| formula | symmetry | case | lab value | functional | atomic volume [Å³ per atom] |
|---|---|---|---|---|---|
| MgZrBi2 | R-3m | -1% uniaxial strain along [0001] | - | MACE-MPA-0 (machine-learned potential) | 27 |
| tetragonal Pd-Co-Mn-Ni compound PdCo2MnNi4 | P-4m2 | - | - | PET-OMat-S (machine-learned potential) | 12 |
| ScCu2InO4 | C2/m | - | - | PET-OMAD-S (machine-learned potential) | 13 |
| AlB2-type hafnium diboride | P6/mmm | - | volume 9.90 Å³/atom (diffraction) | CHGNet 0.3.0 (machine-learned potential) | 10 |
| Al2CS | R3m | - | - | MACE-MPA-0+D3(BJ) (machine-learned potential) | 15 |
| β-tin monosulfide | - | -0.5% biaxial strain in the (100) plane | unstrained SnS (Pnma): volume 24.19 Å³/atom (diffraction) | DFT (PBEsol) | 23 |
| SbVBr8 | P2 | -1.5% biaxial strain in the (010) plane | - | SevenNet-l3i5+D3(BJ) (machine-learned potential) | 30 |
| hexagonal titanium aluminide | P-6m2 | - | - | AM05 | 16 |
| rhombohedral KTO | R-3 | - | KTaO3 (Pm-3m): volume 12.69 Å³/atom (298 K, diffraction) | DFT-LDA | 14 |
| trigonal ordered W0.5Mo0.5Al5 | P312 | - | - | EAM (force field) | 17 |
| monoclinic Ta2S5 (tantalum sulfide) | C2/m | - | - | DFT (PBEsol) | 25 |
| rhombohedral InGaS3 (indium gallium sulfide) | R-3 | -1.5% uniaxial strain along [0001] | - | MACE-MPA-0 (machine-learned potential) | 21 |
| hexagonal Na6SbBi | P-6m2 | - | - | SevenNet-0 (machine-learned potential) | 31 |
| tetragonal Cu-Al compound CuAl4 | I4/mmm | - | - | PBE+D4 | 15 |
| θ-Al2O3 | C2/m | +1% biaxial strain in the (001) plane | unstrained Al2O3 (C2/m): volume 9.37 Å³/atom (diffraction) | DFT (PBE) | 10 |
| 4H-silicon carbide | P6_3mc | +2% uniaxial strain along [0001] | unstrained SiC (R3m): volume 10.33 Å³/atom (diffraction) | GFN1-xTB (tight binding) | 11 |
| cubic ordered BaZr0.5Ti0.5O3 | Fm-3m | at 5 GPa | - | DFT (PBE) | 14 |
| Li2TaSbO6 | R3 | at 6 GPa | - | DFT (PBE) | 10 |
| zincite (zinc oxide) | - | - | volume 11.90 Å³/atom (293 K, diffraction) | DFT (PBE) | 12 |
| orthorhombic ordered Sc1.5Al0.5BN3 | Amm2 | - | - | rev-vdW-DF2 | 11 |
| monoclinic Al2In4P5Sb | Pm | - | - | PET-OMAD-S (machine-learned potential) | 25 |
| cubic PbZrO3 | Pm-3m | started as Pm-3m | PbZrO3 (Pbam): volume 14.27 Å³/atom (100 K, diffraction) | SevenNet-0 (machine-learned potential) | 15 |
| trigonal Sc-Mn-Al compound Sc4Mn7Al | P-3m1 | -1% uniaxial strain along [11-20] | - | DFT (r2SCAN) | 14 |
| trigonal ordered MoSe1.5Te0.5 | P3m1 | P3m1 order with 24% unlike pairs | - | SevenNet-0+D3(BJ) (machine-learned potential) | 21 |
| monoclinic Al4In2N3As3 | Cm | - | - | WC | 18 |
| hexagonal Hf5ZrN6 (hafnium zirconium nitride) | P-6m2 | -3% biaxial strain in the (0001) plane | - | DFT (r2SCAN) | 11 |
| monoclinic ordered Sc0.75In0.25N | C2/m | +0.75% uniaxial strain along [001] | - | DFT (PBE) | 12 |
| rock-salt indium nitride | Fm-3m | - | InN (P63mc): volume 15.39 Å³/atom (diffraction) | DFT (PBEsol) | 12 |
| tetragonal MnFeGe4 (manganese iron germanide) | I422 | +1% biaxial strain in the (100) plane | - | SevenNet-l3i5 (machine-learned potential) | 15 |
| monoclinic In2AlAs3 (indium aluminum arsenide) | Pm | -2.4% uniaxial strain along [100] | - | DFT (r2SCAN) | 26 |
| CsCl-type ruthenium monosilicide | Pm-3m | +1% biaxial strain in the (001) plane | - | DFT (PBE) | 13 |
| trigonal Ti3Ta5C4 (titanium tantalum carbide) | P3m1 | -3% biaxial strain in the (0001) plane | - | PET-OMat-S (machine-learned potential) | 13 |